1. CuAu-ordered InGaP2 [P-4m2], Si substituting for P, 1 in 16: PET-OMat-S (machine-learned potential) substitution energy E_sub 1.44 eV
2. NaCl-type thorium mononitride, Br-for-N substitution (BrN), 1 in 16: PBEsol+SOC density of states N(E) averaged over approximately EF ± 0.4 eV 0.442 states/eV per atom
3. MgCd5S3Se3 [No. 156], neutral H at an interstitial site (H_i), 36-atom cell: PBE (remark: doubtful: the moment doesn't fit the electron count, so bands are partly filled on this k-mesh) total spin moment ms of the cell 0.778 Bohr magnetons, largest atomic spin magnetic moment 0.122 Bohr magnetons
4. H2YGaO4 [Pm]: LDA atomic volume 9.2 Å3/atom
5. ZnTe (zinc telluride), (110) surface plane, 12.7 Å film: PBE IP 5.02 eV [measured: ionisation energy = 5.75 eV ((110) face)]
6. CrHf2CN2 [P3m1]: PET-OMat-S (machine-learned potential) shear modulus (VRH average) 139.3 GPa, Young's modulus (Voigt–Reuss–Hill average) 346.5 GPa, stiffness matrix element C11 462.2 GPa, stiffness matrix element C12 154.6 GPa, stiffness matrix element C13 131.5 GPa, stiffness matrix element C33 308.5 GPa
7. IrPtGe2 (010) surface [No. 26], 18.8 Å film: PBE average nearest-neighbor distance 2.472 Å, height difference between the highest and lowest nuclei in the film 17.34 Å, closest atom–atom distance 2.429 Å
8. YSc4AlIn2N8 [Pm]: PBEsol reciprocal of the direction-averaged inverse hole effective mass 0.452 mₑ, ΔH_mix relative to YSc4In3N8 (Pm) and YSc4Al3N8 (Pm) 10.42 meV atom⁻¹
9. B1 hafnium nitride (001) surface, 11.2 Å film: LDA (remark: doubtful: it includes the strain energy of another functional's geometry) γ_surf 1.94 J/m^2
10. Cu6As2P3Br3 [R3], Pb substituting for As (site 1 of 2), 1 in 4: PBE substitution energy E_sub -0.08 eV
11. ScZr2CN2 [No. 156], neutral missing C atom (VC), 24-atom cell, from the pure elements: MACE-MPA-0 (machine-learned potential) E_form 1.43 eV
12. FeSi-type ruthenium monosilicide, Ge-for-Si substitution (GeSi), 1 in 16: rev-vdW-DF2 (remark: doubtful: it includes the strain energy of another functional's geometry) substitution energy E_sub 0.92 eV
13. HfGeSi4N8 [Pm]: PBEsol (remark: doubtful: it includes the strain energy of another functional's geometry) ΔH_mix relative to GeSi2N4 (Pm) and HfSi2N4 (Pm) 18.03 meV atom⁻¹
14. Al3PAs2 [Cm]: PBEsol computed Eg 1.34 eV
15. Mo2Ta2S7Se [No. 156], neutral missing Mo atom (VMo) (site 2 of 2), 36-atom cell, from the pure elements: LDA (remark: doubtful: it includes the strain energy of another functional's geometry) E_form 6.30 eV
16. orthorhombic platinum silicide [No. 62]: PBEsol atomic volume 14.9 Å3/atom [measured: volume = 14.95 Å³/atom (diffraction)]
17. WMoS2Se2 [No. 6], nanosheet, 1 layer: HSE06@PBE electron affinity χ 3.49 eV
18. CoNiSi2 [No. 31], Sb-for-Si substitution (SbSi) (site 2 of 2), under -1.5% of biaxial strain in the (100) plane (on the ordered crystal's own axes), 12.5% Sb: PBEsol a 3.361 Å, length of lattice vector b 5.088 Å, unit cell dimension c 5.634 Å, mean distance between the dopant and its 8 nearest neighbours 2.538 Å, relative change in mean atomic volume 4.242 %
19. SnSi2CGe2 [Cm], (010) surface, 7.4 Å film: r2SCAN electron affinity χ 4.38 eV
20. Ti3Ta2NbC6 (100) surface [No. 12], 14.0 Å film: r2SCAN vacuum work function 3.90 eV
21. TiRuTe (110) surface [No. 216], 6.4 Å film: r2SCAN γ_surf 1.40 J/m^2
22. ZrSnS4, (110)-cut slab, about 8 Å thick ({100} on the underlying cubic axes), with Te for the outermost S: PBEsol average nearest-neighbor distance 2.479 Å, thickness t measured between outermost atomic centres 6.494 Å, separation between a replacement atom and the closest atom in the rest of the thin film 2.699 Å
23. PdPtSTe [No. 25]: PBE (remark: doubtful) density of states N(E) averaged over approximately EF ± 0.4 eV 0.219 states/eV per atom
24. ZrSnSe4 [No. 10]: MACE-MPA-0 (machine-learned potential) (remark: doubtful: it includes the strain energy of another functional's geometry) E_form -0.78 eV per atom